First-principles data

elpasolite cesium sodium bismuth chloride by DFT-PBEsol -> lowest optical phonon frequency at Γ (imaginary shown as negative) -30.89 cm^-1
CdBeSSe in R3m, No. 160 by PET-OMAD-S (machine-learned potential) -> lowest optical phonon frequency at Γ (imaginary shown as negative) 63.91 cm^-1
BN in F-43m, at 20 GPa by HSE06@PBE -> calculated E_g^dir 10.84 eV; vs experiment: BN (hexagonal layered, P63/mmc): smallest direct gap 6.36 eV (film, 300 K, photocurrent excitation spectroscopy)
anti-CdI2-type tantalum hemicarbide by DFT-PBEsol -> density of states within about 0.2 eV of the Fermi energy 0.232 states/eV per atom, direction-averaged ω_p 3.588 eV, in-plane Drude plasma frequency 3.457 eV, c-axis unscreened plasma energy 3.838 eV, ⟨ρλ⟩ (orientational average) 22.70 10⁻¹⁶ Ω m², bulk resistivity × MFP, basal plane 24.40 10⁻¹⁶ Ω m²
LiF in Fm-3m, at 6 GPa by DFT-r2SCAN -> V/N 7.4 Å³/atom; vs experiment: LiF (Fm-3m) at ambient pressure: volume 8.17 Å³/atom (diffraction)
CdHgTe2 in P-4m2, No. 115 by DFT-PBEsol -> V/N 34.4 Å³/atom
TaRuRhCu in P4mm by PET-OMat-S (machine-learned potential) -> bulk modulus K 216 GPa
rock-salt NaF in Fm-3m by DFT-PBE -> Poisson's ratio (Hill) 0.231, v_L (polycrystal) 5.620 km s⁻¹, transverse wave speed c_T in a polycrystalline solid 3.323 km s⁻¹, θ_D from the mean sound velocity 464.7 K; vs experiment: Poisson's ratio 0.236 (isotropic average of measured elastic constants), longitudinal speed of sound 5.66 km/s (cubic, single crystal, 298 K), transverse speed of sound 3.33 km/s (cubic, single crystal, 298 K), Debye temperature 492 K (NaCl structure, 298 K, from elastic constants)
2H-LiNbS2 in P63/mmc, No. 194 by DFT-PBEsol -> conduction-band effective mass 0.52 m₀
B1 thallium(I) chloride by DFT-PBEsol -> unit cell dimension a 6.321 Å, mass per unit volume 6.308 g/cc, nearest-neighbor distance averaged over all atoms 3.160 Å; vs experiment: density 6.37 g/cm³ (NaCl structure); TlCl (Fm-3m): a = 6.3 Å (film)
In2GaPSb2 in I-4m2, No. 119 by PET-OMAD-S (machine-learned potential) -> V/N 29.3 Å³/atom
B2PSb in R3m, No. 160, +2% (0001) biaxial strain by MACE-MPA-0+D3(BJ) (machine-learned potential) -> lowest optical phonon frequency at Γ (imaginary shown as negative) 125.7 cm^-1
delafossite CuRhO2 in R-3m, -0.8% biaxial strain in the (0001) plane by optB88-vdW -> V/N 12.1 Å³/atom; vs experiment: unstrained CuRhO2 (R-3m): volume 11.71 Å³/atom (diffraction)
Sc2InN3 in I4/mmm, No. 139, +1.5% (001) biaxial strain by DFT-PBEsol -> conduction-band effective mass 0.30 m₀
HfRuNiSi2 in I-4m2, No. 119 by PET-OMat-S (machine-learned potential) -> lowest optical phonon frequency at Γ (imaginary shown as negative) 102.1 cm^-1
RbLi3I4 in Pm-3m by PET-OMAD-S (machine-learned potential) -> V/N 34.0 Å³/atom